First-principles data

Calculations on WO$_3$ (space group Cmcm) (-2% uniaxial strain along [100]) with PBEsol yield a computed lowest direct bandgap of 1.498 eV. As measured, unstrained WO3 (P21/c) has a smallest direct gap of 3.5 eV (direct optical gap, photoelectrochemical). With GW (G0W0@PBEsol), we obtain for cubic BaTiO3 (space group Pm-3m) (-2% biaxial strain in the (111) plane) a computed lowest direct bandgap of 3.187 eV. Measurements on unstrained BaTiO3 (Pm-3m) find a band gap of 3.41 eV (thermal gap from high-temperature equilibrium conductivity (above 600 C), conductivity minimum vs PO2). With r2SCAN, we obtain for Sr$_3$HfTiO$_7$ (space group I4mm) (+2% biaxial strain in the (110) plane, other dimensions held) a computed lowest direct bandgap of 2.523 eV. Calculations on BaSrTi$_2$O$_6$ (space group Amm2) with HSE06 yield a computed lowest direct bandgap of 3.793 eV. As measured, BaSrTi2O6 (alloy, Pm-3m) has a smallest direct gap of 3.96 eV (film, optical transmittance). Calculations on rock-salt AgCl (space group Fm-3m) with LDA yield a computed lowest direct bandgap of 3.128 eV. Experiment gives it a smallest direct gap of 5.15 eV. Calculations on CsInBrF$_2$ (space group Imm2) with r2SCAN yield a computed lowest direct bandgap of 3.642 eV. With HSE06, we obtain for Sr$_2$ZnP$_2$ (space group Ibam) a computed lowest direct bandgap of 1.748 eV. With HSE06@PBE, we obtain for Sn3S4Se2 (space group P3m1) (+3.6% biaxial strain in the (0001) plane, other dimensions held) a computed lowest direct bandgap of 1.431 eV.